Benchmark for K2O (Fm-3m)

### Lattice constant a
| source | value | notes |
|---|---|---|
| lab | 6.45 Å | anti-fluorite, 298 K |
| lab | 6.44 Å | fluorite, X-ray diffraction |
| lab | 6.449 Å | antifluorite |
| DFT-LDA | 6.182 Å | calculated |

### Density
| source | value | notes |
|---|---|---|
| lab | 2.32 g/cm³ | cubic, 298 K |
| lab | 2.3 g/cm³ | 298 K |
| DFT-LDA | 2.626 g/cm³ | calculated |
| HSE06+D3 | 2.58 g/cm³ | calculated |

### Formation energy
| source | value | notes |
|---|---|---|
| lab | -363 kJ/mol, or -1.25 eV/atom | formation enthalpy, cubic |
| lab | -344 kJ/mol, or -1.19 eV/atom | formation enthalpy |
| lab | -361.5 kJ/mol, or -1.249 eV/atom | formation enthalpy, 298 K |
| lab | -363.2 kJ/mol, or -1.255 eV/atom | formation enthalpy, cubic, 298.15 K |
| HSE06+D3 | -1.179 eV/atom | calculated |

### Static dielectric constant
| source | value | notes |
|---|---|---|
| lab | 16 | at 450 MHz |
| DFT-LDA | 7.87 | calculated |

### Volume
| source | value | notes |
|---|---|---|
| lab | 22.22 Å³/atom | diffraction |
| PET-MAD-S 1.6 (machine-learned potential) | 21.5 Å³/atom | calculated |
| r2SCAN meta-GGA | 21.57 Å³/atom | calculated |
| HSE06+D3 | 20.25 Å³/atom | calculated |
| DFT-LDA | 19.69 Å³/atom | calculated |
| DFT (PBE) | 22.58 Å³/atom | calculated |
| DFT (PBEsol) | 21.31 Å³/atom | calculated |